{"formula": "trigonal ordered InSe0.5S0.5", "sg": "P3m1", "case": "nanosheet, 4-layer-thick film", "xc": "r2SCAN+D3(BJ)", "calculated smallest direct gap [eV]": 1.219}
{"formula": "rhombohedral Sb2SeTe2", "sg": "R3m", "case": "nanosheet, 1L", "xc": "DFT (LDA)", "calculated smallest direct gap [eV]": 0.857, "measured": "bulk Sb2SeTe2 (alloy, R-3m): band gap 0.24 eV (300 K, infrared transmission)"}
{"formula": "monoclinic GaTe", "sg": "C2/m", "case": "nanosheet, 2-layer-thick film", "xc": "PBE0@PBE", "calculated smallest direct gap [eV]": 2.484, "measured": "GaTe (C2/m): band gap 1.67 eV (nanostructure, 4 layers, room-temperature photoluminescence peak)"}
{"formula": "PbSnTe2", "sg": "R-3m", "case": "(11-20) surface, 4.5 Å film", "xc": "DFT (LDA)", "calculated smallest direct gap [eV]": 0.841}
{"formula": "zinc-blende AlP", "sg": "F-43m", "xc": "DFT-PBE", "calculated smallest direct gap [eV]": 3.263, "measured": "smallest direct gap 3.62 eV (experimental value from Madelung's handbook)"}
{"formula": "WMoS3Te", "sg": "Pmn21", "case": "sheet, 2 layers", "xc": "HSE06@PBE", "calculated smallest direct gap [eV]": 1.381}
{"formula": "ScGe2SbSe5", "sg": "P3m1", "xc": "DFT (r2SCAN)", "calculated smallest direct gap [eV]": 0.758}
{"formula": "GaSe", "sg": "P-6m2", "xc": "HSE06@PBE", "calculated smallest direct gap [eV]": 1.489, "measured": "smallest direct gap 2.03 eV (ε, single crystal, 300 K, from excitonic lineshape fit to absorption edge, E perpendicular to c, optical absorption)"}